HfGeN2O (Cc, monoclinic), -1.5% biaxial strain in (001), no Poisson relaxation | HSE06 | nearest-neighbor distance averaged over all atoms 1.808 angstrom | minimum distance from O to its nearest neighbors 1.744 angstrom | distance from O to its farthest first-shell neighbor 1.913 angstrom
Tl2PbBr4 (C2/m, monoclinic), -2.4% uniaxial deformation along [100] | HSE06 | computed minimum vertical band gap 2.949 eV | energy relative to the unstrained structure 0.405 meV atom⁻¹ | uniaxial normal stress (compression negative) -0.124 GPa
TaTi2Si3C6 (P3m1, trigonal) | r2SCAN | optical reflectance for 589 nm light 35.50 % | 589 nm refractive index 3.782 | 589 nm extinction coefficient 0.766 | 193 nm refractive index 1.837 | 193 nm extinction coefficient 1.881
pyrochlore scandium digermanate | r2SCAN | density 5.169 g/cc | nearest-neighbor distance averaged over all atoms 1.933 angstrom | unit-cell edge length a 9.627 angstrom | average distance from the Ge site to its 6 nearest neighbors 1.876 angstrom
WTiSi2 (Pmn21, orthorhombic), ε_biax = -3.6% in the (010) plane | PBEsol | cell volume per atom 13.8 Å³ per atom
La2ScTe (R-3m, rhombohedral) | PBEsol | single-crystal elastic constant C13 32.80 GPa | single-crystal elastic constant C33 60.81 GPa | single-crystal elastic constant C44 28.18 GPa | νH 0.310 | polycrystalline longitudinal sound velocity 3.312 km s⁻¹ | vt (polycrystal) 1.739 km s⁻¹
ZnSnCl6 (R-3, rhombohedral), ε_biax = +1.5% in the (0001) plane | DSH | computed minimum vertical band gap 4.092 eV
Co2PdPtFe8 (C2/m) | EAM (force field) | cell volume per atom 11.8 Å³ per atom
Pb4CdTe5 (I4/mmm, tetragonal), ε_biax = -1% in the (001) plane | PBEsol (remark: doubtful: the gap is so narrow that the bands may be inverted) | effective mass of electrons 0.15 m_0
Pb4S3Te (Amm2) | SCAN | computed energy gap 0.63 eV
C18H8N4O2 (C2/m, monoclinic), at a pressure of 1 GPa | HSE06+D3 | distance from C to its farthest first-shell neighbor 1.477 angstrom | dilatation ΔV/V -5.436 %
Cu2SnSeS2 (Cc) | LDA | formation enthalpy -0.33 eV/atom
Fe2Pd8Ga (C2/m, monoclinic) | vdW-DF | net magnetic moment μ 0.71 μB per atom
Cr7Ga (I4/mmm, tetragonal) | MACE-MPA-0 (machine-learned potential) | minimum optical phonon frequency ω_min at the Γ point (imaginary modes negative) 157.8 cm^-1
Tl2RhF6 (Fm-3m, cubic) | PBEsol+DMFT | maximum long-time d-shell magnetic moment in the paramagnetic phase 0.038 μ_B | largest instantaneous d-electron local moment 0.940 μ_B | mass enhancement factor 1.009
HfNi5As (P4/mmm) | r2SCAN | formation enthalpy -0.38 eV/atom
Y4ScSb5 (I4/m, tetragonal) | r2SCAN | unit-cell edge length a 9.721 angstrom | cell parameter along the c axis 6.161 angstrom | density 5.758 g/cc | nearest-neighbor distance averaged over all atoms 3.033 angstrom
D019 Ni3In, at a pressure of 16 GPa | r2SCAN | computed energy gap 0.00 eV; vs expt.: Ni3In (P63/mmc) at ambient pressure: band gap = 0 eV (a metal, no gap)
La2Zn5Ga3 (P-4m2, tetragonal) | PBEsol | formation enthalpy -0.46 eV/atom
alpha′-CoFe, -0.8% uniaxial deformation along [001] | PBEsol | density of states N(E) averaged over approximately EF ± 0.2 eV 0.828 states/eV per atom | mean magnitude of the group velocity on the Fermi surface 3.595 10⁵ m/s | spin polarisation in the vicinity of the Fermi level -62.45 % | largest on-site spin moment 2.709 μ_B | magnetocrystalline anisotropy K per atom (K > 0 for an easy axis) -0.005 meV atom⁻¹ | magneto-crystalline anisotropy energy (MAE) per volume (positive values favour an easy axis) -0.079 MJ/m³; vs expt.: unstrained Fe0.5Co0.5 (alloy): magnetic anisotropy constant = -0.0068 MJ/m³ (293 K, K1; composition in %); unstrained CoFe (Pm-3m): ordered moment = 2.9 μB (for Fe)
HfGe2Si3N8 (Cc, monoclinic) | PBEsol | cell volume per atom 12.1 Å³ per atom
Ba2BiSbO6 (Cm, monoclinic) | TASK (remark: doubtful) | 589 nm extinction coefficient 0.274
C8H4N2S2 (P21/c, monoclinic) | rVV10 (remark: doubtful) | effective mass of electrons 4.20 m_0
inverse spinel dimagnesium titanate (Imma, orthorhombic), ε_biax = -3% in the (010) plane | PBEsol | computed energy gap 2.77 eV
InAl3BSb5 (R3m, rhombohedral) | HSE06 | computed energy gap 0.00 eV
Ti2MoGe6 (C222), +1% biaxial strain in the (001) plane | HSE06 | cell volume per atom 15.5 Å³ per atom
Hf5Al4 (P63/mcm) | MACE-MPA-0 (machine-learned potential) | bulk modulus K 114 GPa
Ag2FeV3O10 (Pm, monoclinic) | PBE+U | unit-cell edge length a 5.292 angstrom | unit cell dimension b 3.596 angstrom | cell parameter along the c axis 11.79 angstrom | lattice angle β of the conventional cell 92.60 degrees
Sr2NiO4 (Fd-3m, cubic) | r2SCAN | net magnetic moment μ 0.57 μB per atom
V2Ru4ZnSi (P4/nmm, tetragonal), ε_biax = +3% in the (100) plane | r2SCAN | cell volume per atom 13.5 Å³ per atom
Sb2Ga2STe5 (Cm, monoclinic) | r2SCAN | density 4.876 g/cc | nearest-neighbor distance averaged over all atoms 2.638 angstrom | unit-cell edge length a 13.85 angstrom | unit cell dimension b 4.068 angstrom | cell parameter along the c axis 13.47 angstrom | lattice angle β of the conventional cell 109.0 degrees
AgSbTe2 (silver antimony ditelluride) (Amm2, orthorhombic) | PBEsol | bulk modulus K 61 GPa; vs expt.: AgSbTe2 (Fm-3m): bulk modulus = 45 GPa